Calculated properties

Ta4Mo in R-3m, #166 by HSE06 hybrid DFT -> theoretical band gap 0.00 eV
SnGe4C in Cm, #8, -1.5% uniaxial strain along [001], other dimensions held by HSE06 hybrid DFT -> theoretical band gap 0.00 eV
epsilon-Au3In by r2SCAN meta-GGA -> theoretical band gap 0.00 eV
monoclinic Y2O3 in C2/m, #12 by DD-RSH-CAM -> theoretical band gap 6.86 eV; vs lab value: Y2O3 (cubic, Ia-3): band gap = 5.6 eV
PbGeSi4N8 in I-4, #82 by DFT-LDA -> theoretical band gap 1.96 eV
Sc4CoAg2Ga in R-3m by HSE06 hybrid DFT -> theoretical band gap 0.00 eV
Sr2V2O5 in Pmmm, #47 by r2SCAN meta-GGA -> theoretical band gap 0.00 eV
Hf2TiO5 in Cmc21, #36, at 8 GPa by HSE06 hybrid DFT (remark: doubtful) -> theoretical band gap 1.46 eV
MgBi2N in P63/mmc, #194 by HSE06 hybrid DFT -> theoretical band gap 0.00 eV
Mg3Be2Se2Te3 in Imm2 by DD-r2SCANH -> theoretical band gap 3.39 eV
Na2TaVS4 in P-6, #174 by r2SCAN meta-GGA -> theoretical band gap 0.36 eV
Mg2MnCl6 in C2/m, spins alternating (001) planes by r2SCAN+rVV10 -> theoretical band gap 3.06 eV
Cu2GeS3 in Cm, #8, Cm order by HSE06 hybrid DFT -> theoretical band gap 0.00 eV; vs lab value: Cu2GeS3 (Cc): band gap = 1.59 eV (exciton photoluminescence)
Mg6SeS2Te3 in P31m, #157, -0.5% biaxial strain in the (0001) plane by r2SCAN0 -> theoretical band gap 3.44 eV
In5AlP4As2 in P3m1, +1% biaxial strain in the (11-20) plane by HSEsol -> theoretical band gap 0.80 eV
Hf4FeIr3 in I4/mmm by HSE06 hybrid DFT -> theoretical band gap 0.00 eV
TaSiC2 in P3m1, #156 by DFT (PBEsol) -> theoretical band gap 0.00 eV
inverse spinel NiGa2O4 in Imma, #74 by DFT (PBEsol) -> theoretical band gap 0.50 eV; vs lab value: NiGa2O4 (alloy, Fd-3m): band gap = 3.8 eV (film, spectroscopic ellipsometry)
Ca3ScNP2 in Immm, #71 by TASK -> theoretical band gap 1.26 eV
Ca6SnSiO2 in P4/mmm, #123 by B1WC -> theoretical band gap 0.55 eV
Ta3SnSi in Cmmm, #65 by vdW-DF-cx -> theoretical band gap 0.00 eV
Mg2Pt4B in Cmmm, #65, at 3 GPa by vdW-DF3-opt1 -> theoretical band gap 0.00 eV
FeCo4Pd2Pt3 in Pmm2, #25, at 5 GPa by vdW-DF2 -> theoretical band gap 0.00 eV
Ti4Ta4TeSe3 in I4mm, #107, on the lattice of Hf4Ta4TeSe3 by BEEF-vdW -> theoretical band gap 0.00 eV